First-principles data

Al5As3Se3 (Pmm2) was studied in SevenNet-0 (machine-learned potential), where its atomic volume equals 24.6 Å³/atom.
Within r²SCAN+D3(BJ), LaAsO3 (R3m) (remark: doubtful: it relaxed to a cell whose proportions differ from the given one's by over 8%) is found to have an atomic volume of 19.5 Å³/atom.
MgGa2Te4 (I422) (at 2 GPa) was studied in DFT (PBEsol), where its atomic volume equals 27.0 Å³/atom.
Within PET-MAD-S 1.6 (machine-learned potential), CuAuLu2 (Pmc21) is found to have an atomic volume of 20.9 Å³/atom.
Within DFT (PBEsol), Ag2FeCuP2O8 (P-4) is found to have an atomic volume of 13.1 Å³/atom.
Within PET-OMat-S (machine-learned potential), HgNi6Mn (P-6m2) is found to have an atomic volume of 12.3 Å³/atom.
Sr4Hf3RuO12 (P4/mmm) was studied in DFT (PBEsol) (remark: doubtful), where its atomic volume equals 13.3 Å³/atom.
Within PET-MAD-S 1.6 (machine-learned potential), Au2Rh6Ta (Immm) is found to have an atomic volume of 14.9 Å³/atom.
HgSn2Pb3S6 (C2/m) was studied in DFT (PBEsol), where its atomic volume equals 24.2 Å³/atom.
Te2I (C2/m) was studied in PBEsol+D3, where its atomic volume equals 35.7 Å³/atom. In the lab, Te2I (Pnma) shows a volume of 35.98 Å³/atom (diffraction).
Within HSE06 hybrid DFT, Os3Mo (Pmmn) is found to have an atomic volume of 14.2 Å³/atom.
SnCd4S5 (R-3m) was studied in MACE-MPA-0 (machine-learned potential), where its atomic volume equals 21.6 Å³/atom.
Within MEAM (force field), CoMn (R-3m) (remark: not the ground state) is found to have an atomic volume of 11.5 Å³/atom.
Within HISS, Ni2MgTe3 (P6322) (+0.8% biaxial strain in the (0001) plane) is found to have an atomic volume of 20.5 Å³/atom.
IrRu5 (Cmmm) (at 9 GPa) was studied in r2SCAN meta-GGA, where its atomic volume equals 13.4 Å³/atom.
SnHf3Se7Te (P3m1) (+1.6% biaxial strain in the (0001) plane) was studied in r²SCAN+rVV10, where its atomic volume equals 26.9 Å³/atom.
SiO2 (silica) (Cc) (+1.5% biaxial strain in the (001) plane) was studied in HSE06 hybrid DFT, where its atomic volume equals 16.1 Å³/atom. As measured, unstrained SiO2 (Cc) has a volume of 14.74 Å³/atom (diffraction).
Within SG4, cubic rubidium lead trichloride is found to have an atomic volume of 35.6 Å³/atom.
Zn2CuMgSe4 (I-42m) (-1% uniaxial strain along [100]) was studied in PET-OMat-S (machine-learned potential), where its atomic volume equals 23.7 Å³/atom.
NbTa2Te4 (Pm) was studied in optPBE-vdW, where its atomic volume equals 26.6 Å³/atom.
Within OFR2, BiPb3O6 (R-3) is found to have an atomic volume of 15.8 Å³/atom.
Within r2SCAN meta-GGA, IrHf2Si2 (C2/m) is found to have an atomic volume of 16.4 Å³/atom.
Co8W (I4/mmm) was studied in HSE06 hybrid DFT, where its atomic volume equals 12.2 Å³/atom.
SnFe5 (C2/m) (spins ferromagnetic) was studied in DFT (PBEsol), where its atomic volume equals 12.4 Å³/atom.
Within MACE-MPA-0 (machine-learned potential), GaScO3 (P63/mmc) is found to have an atomic volume of 12.0 Å³/atom.
InBP2 (P3m1) (-0.75% biaxial strain in the (0001) plane) was studied in r2SCAN meta-GGA, where its atomic volume equals 17.9 Å³/atom.
Within r2SCAN meta-GGA, Al2Hg2MgCa (P-3m1) is found to have an atomic volume of 21.8 Å³/atom.
Within DFT (PBEsol), BiCuLi2S4 (I-42m) is found to have an atomic volume of 21.0 Å³/atom.
Within r2SCAN meta-GGA, Nb3Ta5 (P4/mmm) is found to have an atomic volume of 18.0 Å³/atom.
Within vdW-DF, ordered W0.75Mo0.25O3 (Pmmm) (-1.6% biaxial strain in the (010) plane) is found to have an atomic volume of 14.0 Å³/atom.
Within r2SCAN meta-GGA, AuRu9Fe2 (P4/mmm) (remark: doubtful) is found to have an atomic volume of 13.7 Å³/atom.
Within MACE-MPA-0 (machine-learned potential), NiPtFe3Mn (Pmm2) (at 2.5 GPa) is found to have an atomic volume of 12.3 Å³/atom.